Computed values

We ran PBE on cubic perovskite sodium antimonate and found that its ΔH_f is -1.5 eV/atom.
When RuCoNiSi6 (space group P3m1) (+3% biaxial strain in the (0001) plane) is calculated with r2SCAN, the average DOS within approximately ±0.2 eV of the Fermi level is 0.351 states/eV per atom.
When SiGeO4 (space group Cmmm, #65) is calculated with PBEsol, the total (electronic + ionic) dielectric constant is 12.
When PbSnO3 (Fd-3m) is measured, the band gap is 2.8 eV (powder, UV-vis diffuse reflectance). When lead metastannate (space group P4mm, #99) is calculated with HSEsol, the calculated VBM–CBM gap is 2.6 eV.
When NbTaLi2O6 (space group R3, #146) (+0.8% (0001) biaxial strain) is calculated with PET-MAD-S 1.6 (machine-learned potential), the volume per atom is 11 Å³ per atom.
We ran r2SCAN on Fe2SiO5 (space group Cmc21) and found that its max. atomic spin moment m_s is 4.030 μB.
We ran optB88-vdW on ReMoS2Te2 (space group P3m1) (+2% biaxial strain in the (0001) plane) and found that its volume per atom is 22 Å³ per atom.
When Ag2ZrBaSb4 (space group P4mm, #99) is calculated with PBEsol, the average DOS within approximately ±0.2 eV of the Fermi level is 0.398 states/eV per atom.
In experiments on CdSe (P63mc), the band gap is 1.74 eV (hexagonal). When wurtzite cadmium selenide is calculated with SCAN, the calculated VBM–CBM gap is 1.0 eV.
We ran r2SCAN+D4 on In4Se3S (space group P3m1, #156) and found that its volume per atom is 29 Å³ per atom.
We ran MACE-MPA-0 (machine-learned potential) on Sn2SeTe (space group Cm, #8) and found that its volume per atom is 31 Å³ per atom.
We ran PBE on PbSiC2 (space group P3m1, #156) and found that its lowest ω_opt(Γ) (< 0 if imaginary) is 137.1 1/cm.